Within GFN1-xTB (tight binding), zinc blende Si0.5Ge0.5 is found to have a cell volume per atom of 23.1 A^3/atom. MgGeN2 (R-3m) was studied in GGA-PBEsol, where its cell volume per atom equals 9.5 A^3/atom. In the lab, LiF (Fm-3m) at ambient pressure shows a volume of 8.17 Å³/atom (diffraction). LiF (Fm-3m) (at 3 GPa) was studied in PET-OMAD-S (machine-learned potential), where its cell volume per atom equals 7.7 A^3/atom. Within GFN1-xTB (tight binding), SnSi2 (I-4m2) is found to have a cell volume per atom of 25.1 A^3/atom. As measured, unstrained NbN (P63/mmc) has a volume of 10.55 Å³/atom (diffraction). Within PET-MAD-S 1.6 (machine-learned potential), δ′-NbN (P63/mmc) (+2.4% biaxial strain in the (0001) plane) is found to have a cell volume per atom of 11.2 A^3/atom. CsCl-type AlCo (under uniaxial strain of -1% in the [001] direction) was studied in EAM (force field), where its cell volume per atom equals 10.9 A^3/atom. Within GGA-PBEsol, Al8OsRu3 (Immm, #71) is found to have a cell volume per atom of 13.7 A^3/atom. In experiments on AuCu (P4/mmm), the volume is 14.39 Å³/atom (diffraction). L10 AuCu (P4/mmm, #123) was studied in GGA-PBEsol, where its cell volume per atom equals 14.2 A^3/atom. C2NbW (Pmm2, #25) was studied in GGA-PBEsol, where its cell volume per atom equals 10.8 A^3/atom. Measurements on AlTi3 (P63/mmc) at ambient pressure find a volume of 16.72 Å³/atom (300 K, diffraction). Within GGA-PBEsol, alpha2-AlTi3 (under 4.5 GPa pressure) is found to have a cell volume per atom of 15.5 A^3/atom. Experiment gives CsF (Fm-3m) a volume of 27.11 Å³/atom (diffraction). B1 CsF was studied in r2SCAN+rVV10, where its cell volume per atom equals 26.4 A^3/atom. rhombohedral N3Na was studied in r²SCAN, where its cell volume per atom equals 14.2 A^3/atom. Experiment gives C2La (I4/mmm) a volume of 16.95 Å³/atom (diffraction). tetragonal C2La was studied in r²SCAN, where its cell volume per atom equals 17.1 A^3/atom. Experiment gives AlLiSi (F-43m) a volume of 17.38 Å³/atom (diffraction). Within rSCAN, half-Heusler AlLiSi is found to have a cell volume per atom of 17.3 A^3/atom. Measurements on RbBr (Fm-3m) find a volume of 40.65 Å³/atom (diffraction). rock-salt RbBr (Fm-3m) was studied in GGA-PBEsol, where its cell volume per atom equals 40.0 A^3/atom. Within PET-OMat-S (machine-learned potential), inverse perovskite BaF3Li (under uniaxial strain of +2% in the [001] direction) is found to have a cell volume per atom of 13.4 A^3/atom. Experimentally, unstrained LaAl2Ge2 (P-3m1) has a volume of 22.43 Å³/atom (diffraction). LaAl2Ge2 (P-3m1) (+1% uniaxial strain along [0001]) was studied in GGA-PBEsol, where its cell volume per atom equals 22.1 A^3/atom. beta1-Ni3Si (under uniaxial strain of -1.6% in the [111] direction) was studied in GFN1-xTB (tight binding), where its cell volume per atom equals 12.6 A^3/atom. InNaO2 (R-3m, #166) (+2.4% isotropic strain within the (0001) plane) was studied in SevenNet-l3i5 (machine-learned potential), where its cell volume per atom equals 13.4 A^3/atom. When NSc (Fm-3m) is measured, the volume is 10.94 Å³/atom (diffraction). Within GGA-PBE, rock salt NSc is found to have a cell volume per atom of 11.5 A^3/atom. Experiment gives Ba (Im-3m) a volume of 63.44 Å³/atom (300 K, diffraction). Within GGA-PBEsol, Ba-I is found to have a cell volume per atom of 57.9 A^3/atom. In experiments on CdCl3Cs (Pm-3m) at ambient pressure, the volume is 28.12 Å³/atom (diffraction). Within GGA-PBEsol, cubic CdCl3Cs (Pm-3m, #221) (under 1 GPa pressure) is found to have a cell volume per atom of 27.5 A^3/atom. When CuLaO2 (R-3m) is measured, the volume is 18.10 Å³/atom (diffraction). delafossite CuLaO2 (R-3m, #166) was studied in r²SCAN, where its cell volume per atom equals 18.1 A^3/atom. Measurements on unstrained Ba2HN (R-3m) find a volume of 23.97 Å³/atom (293 K, diffraction). Ba2HN (R-3m, #166) (+1% isotropic strain within the (0001) plane) was studied in GGA-PBE, where its cell volume per atom equals 24.5 A^3/atom.